P3-type NaVS<sub>2</sub> was studied in DFT-PBEsol (remark: not the ground state), where its mean atomic volume equals 17.6 Å^3/atom. In experiments on it, the volume is 16.98 Å³/atom (diffraction).

Sr<sub>3</sub>RuS<sub>6</sub> in R-3c, rhombohedral was studied in r2SCAN-L, where its calculated band gap equals 0.00 eV.

Within DFT-r2SCAN, RhAgCu<sub>5</sub>Al in Pmm2, orthorhombic is found to have a cell parameter a of 4.261 Å, a b of 5.414 Å, a c lattice constant of 4.449 Å, a mass per unit volume of 8.987 g cm⁻³, a mean nearest-neighbor separation of 2.548 Å and a min. Ag–1NN distance of 2.604 Å.

Within TASK, ZnCoSe<sub>2</sub> in P-4m2, tetragonal is found to have a maximum site-projected spin moment of 2.374 μ_B.

Within DFT (LDA), C16H4F6P2S2 in P-1 is found to have a conduction-band effective mass of 3.81 m0.

Within DFT-r2SCAN, Ag<sub>3</sub>Cu<sub>3</sub>P<sub>2</sub>S<sub>8</sub> in P1, triclinic is found to have a conduction-band effective mass of 0.24 m0.

Sr3TiFe2O9 in P4/mmm was studied in PET-OMat-S (machine-learned potential), where its elastic stiffness coefficient c<sub>44</sub> equals 94.18 GPa, its Poisson's ratio (Voigt–Reuss–Hill average) equals 0.228, its v<sub>L</sub> (polycrystal) equals 7.052 km s⁻¹, its shear sound speed (polycrystalline) equals 4.187 km s⁻¹ and its elastic-constant Debye temperature T<sub>D</sub> equals 602.5 K.

Au<sub>2</sub>NiSn in P4/mmm, tetragonal was studied in SevenNet-l3i5 (machine-learned potential), where its Hill-averaged shear modulus G<sub>H</sub> equals 12.72 GPa, its Young's modulus (Voigt–Reuss–Hill average) equals 36.92 GPa, its elastic stiffness coefficient c<sub>11</sub> equals 146.2 GPa, its elastic stiffness coefficient c<sub>12</sub> equals 109.3 GPa, its elastic stiffness coefficient c<sub>13</sub> equals 117.3 GPa and its elastic stiffness coefficient c<sub>33</sub> equals 150.7 GPa.

Within DFT (LDA), C<sub>12</sub>H<sub>4</sub>Cl<sub>4</sub>S<sub>4</sub> in P2<sub>1</sub>/c, monoclinic (at 4 GPa) (remark: doubtful) is found to have a conduction-band effective mass of 6.06 m0.

Within GW (G0W0 from PBE), gallium phosphide (GaP) in R-3m, rhombohedral (+4.5% shear strain between [11-20] and [1-100]) is found to have a calculated min. direct gap of 1.716 eV. As measured, unstrained GaP (F-43m) has a smallest direct gap of 2.77 eV (298 K, spectroscopic ellipsometry).

HfCo<sub>2</sub>NiSi<sub>5</sub> in P3m1, trigonal (-1.6% uniaxial strain along [0001]) was studied in DFT-r2SCAN, where its cell parameter a equals 3.866 Å, its c lattice constant equals 9.541 Å, its mass per unit volume equals 6.662 g cm⁻³, its mean nearest-neighbor separation equals 2.307 Å, its min. Si–1NN distance equals 2.226 Å and its longest Si bond length in the first coordination shell equals 2.837 Å.

Hf<sub>6</sub>CoS<sub>2</sub> in P-62m, hexagonal was studied in OFR2, where its calculated band gap equals 0.00 eV.

Within mBEEF, Na<sub>2</sub>LuScTe<sub>4</sub> in P2/m, monoclinic is found to have a calculated band gap of 1.33 eV.

Within optB88-vdW, CFN in Pmmn, orthorhombic is found to have a conduction-band effective mass of 0.76 m0.

Within r2SCANh, LiPbCoH6 in P3m1 is found to have a calculated band gap of 2.71 eV.

Within DFT-r2SCAN, LiBiOSe in P4/nmm is found to have a conduction-band effective mass of 0.27 m0.